Calculated properties

With DFT-LDA, we obtain for Ag2SrSnCl6 (R3, #146) a ΔEf of -1.34 eV/atom.
Calculations on TaZr2TiN4 (Pmm2) (on the lattice of HfZr2TiN4) with MS2 yield a density of states within about 0.2 eV of the Fermi energy of 0.376 states/eV per atom.
Calculations on ZrNBr (Pmmn, #59) with rev-vdW-DF2 yield a lowest zone-center optical phonon frequency (negative if imaginary) of 52.47 cm-1, an average κL at room temperature of 7.923 W/mK and a κl,avg (300 K, no isotope scattering) of 8.033 W/mK.
Calculations on W3Mo (Pm-3n, #223) with revTPSS yield a ΔEf of 0.12 eV/atom.
Calculations on RhSn2 (I4/mcm, #140) (+3% equibiaxial strain in (110)) with HSE12s yield a cell volume per atom of 20.0 Å³/atom. In the lab, unstrained RhSn2 (I4/mcm) shows a volume of 19.25 Å³/atom (diffraction).
With HSE06 hybrid DFT, we obtain for CoFe7 (Fm-3m, #225) (remark: doubtful) a net magnetic moment μ of 2.92 μB/atom.
Calculations on Al6PAs5 (P-4m2, #115) (P = 4 GPa) with M06-2X yield a calculated minimum direct band gap of 4.104 eV.
Calculations on Zr2As (P4/nmm, #129) with r2SCAN meta-GGA yield a cell volume per atom of 19.8 Å³/atom.
Calculations on Hf2Cr3Mn (R-3m, #166) (+1.2% uniaxial deformation along [11-20]) with AM05 yield a cell volume per atom of 14.1 Å³/atom.
With SG4, we obtain for CaAu2 (Imma, #74) a ΔEf of -0.61 eV/atom.
With HLE17, we obtain for TlGa3Al2N6 (P3m1, #156) an electron effective mass of 0.19 m_e.
With r2SCAN meta-GGA, we obtain for SnHf4O9 (C2, #5) a lowest zone-center optical phonon frequency (negative if imaginary) of -50.14 cm-1, a relative permittivity εr (electronic contribution, averaged over directions) of 3.853 and a polarization-averaged long-wavelength refractive index of 1.963.